## CdSe4SnTl2 (space group #121), based on the r²SCAN-rVV10 crystal structure
G₀W₀@PBE results
theoretical band gap: 1.37 eV
experiment: band gap = 1.32 eV (300 K, optical absorption)

## LuN (space group #225)
HSE06 results
theoretical least direct gap: 1.65 eV
experiment: smallest direct gap = 1.6 eV (optical interband edge)

## cubic Cl2Sr
rev-vdW-DF2 results
elastic constant C33: 73.0 GPa
elastic constant C44: 9.4 GPa
elastic constant C66: 9.4 GPa
experiment: C44 = 9.72 GPa

## IrNb3 (space group #223)
HSE06 results
lattice constant a: 5.130 Å
experiment: a = 5.131 Å (diffraction)

## 1T-ZrSe2 (space group P-3m1), on the r2SCAN+rVV10 structure
HSE06 with spin-orbit coupling results
theoretical least direct gap: 1.63 eV
experiment: smallest direct gap = 1.61 eV

## BrCuSe3 (space group #53)
HSE06+D3 results
theoretical band gap: 1.88 eV
experiment: BrCuSe3 (phase not stated): optical gap = 2.0 eV (single crystal, 298 K, approximate value, spectral reflectance)

## 1T-HfTe2 (space group #164)
SCAN results
lattice constant a: 3.970 Å
lattice constant c: 6.933 Å
experiment: a = 3.949, c = 6.651 Å (octahedral, metal-rich sample)

## TbInO3 (space group P63cm)
PBEsol results
volume: 14.0 Å³ per atom
experiment: volume = 14.14 Å³/atom (273 K, diffraction)